DFT results

Within GGA-PBE, orthorhombic TaWAl4 [No. 65] is found to have a density of states N(E) averaged over approximately EF ± 0.2 eV of 0.824 states/eV per atom. Within GGA-PBEsol, monoclinic CuZr [No. 8] ((010) biaxial strain, ε∥ = +2%, ε⊥ = 0) is found to have a density of states N(E) averaged over approximately EF ± 0.2 eV of 1.046 states/eV per atom, a strain energy of 10.77 meV/atom and an average in-plane stress (σxx + σyy)/2 (tensile > 0) of 5.052 GPa. orthorhombic La2CdGe [No. 38] (constrained to the La2CdSi lattice) was studied in r²SCAN, where its density of states N(E) averaged over approximately EF ± 0.2 eV equals 0.941 states/eV per atom and its average vF equals 2.070 10⁵ m/s. orthorhombic TiNbSi4 [No. 38] was studied in BLYP, where its density of states N(E) averaged over approximately EF ± 0.2 eV equals 0.406 states/eV per atom. Within GGA-PBE, orthorhombic CoPdF4 [No. 65] (constrained to the CoNiF4 lattice) (remark: doubtful) is found to have a density of states N(E) averaged over approximately EF ± 0.2 eV of 1.026 states/eV per atom and a DOS spin polarization near EF of -60.82 %. Within GGA-PBE, orthorhombic Zr2NiAuIn [No. 65] (shear strain of +2.4% between the [001] and [010] directions) is found to have a density of states N(E) averaged over approximately EF ± 0.2 eV of 0.588 states/eV per atom. orthorhombic ordered AlTe0.5S0.5 [No. 69] was studied in LDA, where its density of states N(E) averaged over approximately EF ± 0.2 eV equals 0.110 states/eV per atom. monoclinic Ni5Au2 [No. 12] (biaxially strained by -2% in the (001) plane) was studied in GGA-PBEsol, where its density of states N(E) averaged over approximately EF ± 0.2 eV equals 1.711 states/eV per atom, its DOS spin polarization near EF equals -77.60 % and its maximum site-projected spin moment equals 0.556 μB. C15 NbCo2 was studied in LDA (VWN), where its density of states N(E) averaged over approximately EF ± 0.2 eV equals 1.664 states/eV per atom and its maximum site-projected spin moment equals 0.000 μB. Within LDA, rhombohedral ordered Ge0.4Si0.6C [No. 160] is found to have a density of states N(E) averaged over approximately EF ± 0.2 eV of 0.126 states/eV per atom. hcp potassium [No. 194] was studied in GGA-PBEsol, where its density of states N(E) averaged over approximately EF ± 0.2 eV equals 0.735 states/eV per atom, its average vF equals 7.928 10⁵ m/s, its ħω_p (directional average) equals 4.230 eV, its free-carrier plasma energy in the ab plane equals 4.229 eV, its Drude plasma energy ħω_p along the c axis equals 4.232 eV and its directionally averaged resistivity–mean free path product equals 21.72 10⁻¹⁶ Ω m². In the lab, K (Im-3m) shows a plasma energy of 3.9 eV and a plasma energy of 3.84 eV (300 K, extrapolated from infrared, Drude fit from infrared). Within GGA-PBEsol, rutile vanadium dioxide (under 3 GPa pressure) is found to have a density of states N(E) averaged over approximately EF ± 0.2 eV of 0.508 states/eV per atom, a DOS spin polarization near EF of 89.13 % and a maximum site-projected spin moment of 0.911 μB. Within SCAN, monoclinic Ni3In3Sn2 [No. 6] is found to have a density of states N(E) averaged over approximately EF ± 0.2 eV of 0.412 states/eV per atom. 3R-silver nickelate [No. 166] (-1.6% strain applied along the [11-20] axis) was studied in GGA-PBE, where its density of states N(E) averaged over approximately EF ± 0.2 eV equals 0.499 states/eV per atom, its average vF equals 2.308 10⁵ m/s, its DOS spin polarization near EF equals 73.29 %, its maximum site-projected spin moment equals 0.714 μB, its strain energy equals 0.745 meV/atom and its tension-positive uniaxial stress equals -1.244 GPa. Experimentally, unstrained AgNiO2 (2H hexagonal, charge-ordered sqrt3 x sqrt3 cell, P6322) has an ordered moment of 1.522 μB (for Ni, 4 K, neutron powder diffraction). Within rSCAN, EuGe2-type calcium disilicide is found to have a density of states N(E) averaged over approximately EF ± 0.2 eV of 0.157 states/eV per atom and an average vF of 6.467 10⁵ m/s. Within LDA, rhombohedral Ni3Cu3Sn2 [No. 160] (under 6 GPa pressure) is found to have a density of states N(E) averaged over approximately EF ± 0.2 eV of 0.432 states/eV per atom. Within AM05, orthorhombic ordered Ta0.25Nb0.75W [No. 65] (shear strain of +6.75% between the [001] and [010] directions) is found to have a density of states N(E) averaged over approximately EF ± 0.2 eV of 0.662 states/eV per atom, a strain energy of 26.81 meV/atom and a shearing stress (τ) of 7.600 GPa. Within GGA-PBE, a 2D slab of NbWTe4 (+3% equibiaxial in-plane strain) (remark: doubtful: the average over energy may be far from the value at the Fermi level itself, and can even change the other way) is found to have a density of states N(E) averaged over approximately EF ± 0.2 eV of 0.672 states/eV per atom. hexagonal Hf3Bi [No. 194] (constrained to the Ti3Bi lattice) was studied in GGA-PBEsol, where its density of states N(E) averaged over approximately EF ± 0.2 eV equals 0.909 states/eV per atom. TaMo2 [I4/mmm] was studied in LDA, where its density of states N(E) averaged over approximately EF ± 0.2 eV equals 0.435 states/eV per atom and its average vF equals 7.988 10⁵ m/s. tetragonal Mo2RuCo [No. 123] was studied in optB86b-vdW, where its density of states N(E) averaged over approximately EF ± 0.2 eV equals 0.949 states/eV per atom and its average vF equals 4.531 10⁵ m/s. Within vdW-DF2, tetragonal BaSrTiRuO6 [No. 99] (biaxially strained by -2.25% in the (110) plane) is found to have a density of states N(E) averaged over approximately EF ± 0.2 eV of 0.384 states/eV per atom. Within optB88-vdW, TiN [Fm-3m] (on the lattice of ZrN) is found to have a density of states N(E) averaged over approximately EF ± 0.2 eV of 0.621 states/eV per atom and an average vF of 5.186 10⁵ m/s. rhombohedral RhCo [No. 166] was studied in r²SCAN, where its density of states N(E) averaged over approximately EF ± 0.2 eV equals 1.028 states/eV per atom, its average vF equals 4.272 10⁵ m/s, its DOS spin polarization near EF equals -63.61 % and its maximum site-projected spin moment equals 2.153 μB. monoclinic Hf2ZrSe3Te3 [No. 8] (+2% strain applied along the [010] axis) was studied in vdW-DF2, where its density of states N(E) averaged over approximately EF ± 0.2 eV equals 0.151 states/eV per atom. Within r2SCAN+SOC, hexagonal AuC6 [No. 191] (under 12 GPa pressure) is found to have a density of states N(E) averaged over approximately EF ± 0.2 eV of 0.132 states/eV per atom. L11 PtCu was studied in GGA-PBEsol, where its density of states N(E) averaged over approximately EF ± 0.2 eV equals 0.413 states/eV per atom, its average vF equals 7.553 10⁵ m/s, its ħω_p (directional average) equals 7.059 eV, its free-carrier plasma energy in the ab plane equals 7.906 eV, its Drude plasma energy ħω_p along the c axis equals 4.946 eV and its directionally averaged resistivity–mean free path product equals 8.116 10⁻¹⁶ Ω m². cubic RuSi2 [No. 225] was studied in rSCAN, where its density of states N(E) averaged over approximately EF ± 0.2 eV equals 0.706 states/eV per atom and its average vF equals 5.927 10⁵ m/s. Within GGA-PBE, monoclinic CoTiNi2Ge4 [No. 6] (biaxially strained by +3% in the (100) plane) is found to have a density of states N(E) averaged over approximately EF ± 0.2 eV of 0.498 states/eV per atom, a strain energy of 4.583 meV/atom and an average in-plane stress (σxx + σyy)/2 (tensile > 0) of 1.760 GPa. hexagonal titanium carbide (TiC) [No. 186] was studied in MS2 (remark: doubtful), where its density of states N(E) averaged over approximately EF ± 0.2 eV equals 0.112 states/eV per atom. Within GGA-PBE, rhombohedral RuIrSi4 [No. 166] (constrained to the RuCoSi4 lattice) is found to have a density of states N(E) averaged over approximately EF ± 0.2 eV of 0.367 states/eV per atom. Within GGA-PBE, rhombohedral HfTaC2 [No. 166] is found to have a density of states N(E) averaged over approximately EF ± 0.2 eV of 0.284 states/eV per atom and an average vF of 7.384 10⁵ m/s.